First-principles data

* trigonal AlGaN2 [P3m1]: GGA-PBEsol Debye temperature derived from elastic moduli 726.3 K
* Al4PAs3 [Pc]: GFN1-xTB (tight binding) Debye temperature derived from elastic moduli 353.6 K
* TiSi3C4 [P-4m2]: GGA-PBEsol Debye temperature derived from elastic moduli 788.8 K
* In2AlSb3 [C2221]: PET-OMAD-S+D3(BJ) (machine-learned potential) Debye temperature derived from elastic moduli 210.5 K
* NaCl-type GaAs: SevenNet-0 (machine-learned potential) Debye temperature derived from elastic moduli 277.7 K; vs experiment: GaAs (F-43m): Debye temperature 344 K (0 K)
* orthorhombic NbSi3C2Ge2 [Amm2]: GFN1-xTB (tight binding) (remark: doubtful: it relaxed to a cell whose proportions differ from the given one's by over 8%) Debye temperature derived from elastic moduli 364.3 K
* Si [Ia-3]: GGA-PBEsol (remark: doubtful) Debye temperature derived from elastic moduli 611.4 K; vs experiment: Debye temperature 517 K (polycrystal, calorimetric, low-temperature heat capacity)
* cubic BiIn [F-43m]: MACE-MPA-0 (machine-learned potential) Debye temperature derived from elastic moduli 132.7 K; vs experiment: BiIn (P4/nmm): Debye temperature 139.8 K (calorimetric, low-temperature specific heat)
* monoclinic Ga4P2AsSb [Cm]: PET-MAD-S 1.6 (machine-learned potential) Debye temperature derived from elastic moduli 335.8 K
* Ge7Sn [Pmn21]: GFN1-xTB (tight binding) Debye temperature derived from elastic moduli 265.8 K
* rhombohedral TaNbLi2O6 [R-3]: GGA-PBE Debye temperature derived from elastic moduli 609.6 K
* orthorhombic AlIn4Sb5 [Imm2]: PET-OMAD-S (machine-learned potential) Debye temperature derived from elastic moduli 202.3 K
* Ga3AlAs3Sb [Pmm2]: PET-MAD-S 1.6 (machine-learned potential) Debye temperature derived from elastic moduli 315.7 K
* rock-salt CdS [Fm-3m]: PBE+D3(BJ) Debye temperature derived from elastic moduli 308.8 K; vs experiment: CdS (P63mc): Debye temperature 215 K (from elastic constants, low-temperature limit, T = 0)
* hexagonal SnGe [P63/mmc]: GFN1-xTB (tight binding) (remark: doubtful: it relaxed to a cell whose proportions differ from the given one's by over 8%) Debye temperature derived from elastic moduli 262.2 K
* SiSn [Pmma]: GFN1-xTB (tight binding) Debye temperature derived from elastic moduli 242.4 K
* monoclinic Mg4EuSrSb4 [P2/m]: GGA-PBEsol Debye temperature derived from elastic moduli 259.8 K
* YPbPO [P4/mmm]: GGA-PBE Debye temperature derived from elastic moduli 296.1 K
* tetragonal NbHfC2 [P4/mmm]: RPBE Debye temperature derived from elastic moduli 622.9 K
* HfW2Ti5C8 [C2/m]: GGA-PBE Debye temperature derived from elastic moduli 718.4 K
* GaAlP2 [P3m1]: GGA-PBE Debye temperature derived from elastic moduli 470.3 K
* In2GaSb3 [Imm2]: GGA-PBEsol Debye temperature derived from elastic moduli 209.2 K
* wurtzite GaN [P63mc]: optB88-vdW Debye temperature derived from elastic moduli 603.2 K; vs experiment: Debye temperature 600 K (298 K)
* orthorhombic FeLiF4 [Cmmm]: GGA-PBE (remark: not the ground state) Debye temperature derived from elastic moduli 436.3 K